Comparing methods with experiment: volume

### BaZn(BO3)F (P-6)
| source | value | notes |
|---|---|---|
| expt. | 13.59 Å³/atom | diffraction |
| r2SCAN | 13.61 Å³/atom | calculated |
| PBEsol | 13.42 Å³/atom | calculated |
| HSE06 | 13.7 Å³/atom | calculated |
| PET-MAD-S 1.6 (machine-learned potential) | 13.55 Å³/atom | calculated |
| PBE | 14.08 Å³/atom | calculated |

### Ce3InC (Pm-3m)
| source | value | notes |
|---|---|---|
| expt. | 26.87 Å³/atom | diffraction |
| r2SCAN+rVV10 | 25.18 Å³/atom | calculated |
| r2SCAN | 25.68 Å³/atom | calculated |

### C2H5AgN2O5 (P21/c)
| source | value | notes |
|---|---|---|
| expt. | 9.66 Å³/atom | 293 K, diffraction |
| r2SCAN+rVV10 | 9.05 Å³/atom | calculated |

### alpha-eucryptite (LiAlSiO4) (R3)
| source | value | notes |
|---|---|---|
| expt. | 11.38 Å³/atom | diffraction |
| r2SCAN | 11.21 Å³/atom | calculated |
| PBE0 | 11.25 Å³/atom | calculated |
| HSE06 | 11.26 Å³/atom | calculated |

### KW2O5(AsO4) (P212121)
| source | value | notes |
|---|---|---|
| expt. | 14.65 Å³/atom | 293 K, diffraction |
| r2SCAN | 14.87 Å³/atom | calculated |

### BaDy2PdO5 (P4/mbm)
| source | value | notes |
|---|---|---|
| expt. | 13.93 Å³/atom | diffraction |
| HSE06 | 13.73 Å³/atom | calculated |
| r2SCAN | 13.79 Å³/atom | calculated |

### C10H9BrClNO2 (P21)
| source | value | notes |
|---|---|---|
| expt. | 10.69 Å³/atom | 110 K, diffraction |
| r2SCAN+rVV10 | 10.34 Å³/atom | calculated |
| r2SCAN+rVV10+SOC | 10.34 Å³/atom | calculated |
| r2SCAN+D3(BJ) | 10.46 Å³/atom | calculated |
| rVV10 | 10.47 Å³/atom | calculated |
| PET-OMAD-S+D3(BJ) (machine-learned potential) | 10.06 Å³/atom | calculated |

### CaAg2Ge2 (I4/mmm)
| source | value | notes |
|---|---|---|
| expt. | 20.49 Å³/atom | diffraction |
| HSE06 | 20.62 Å³/atom | calculated |
| PBEsol | 19.84 Å³/atom | calculated |
| SevenNet-l3i5 (machine-learned potential) | 20.99 Å³/atom | calculated |
| r2SCAN | 20.37 Å³/atom | calculated |
| PET-OMAD-S (machine-learned potential) | 19.81 Å³/atom | calculated |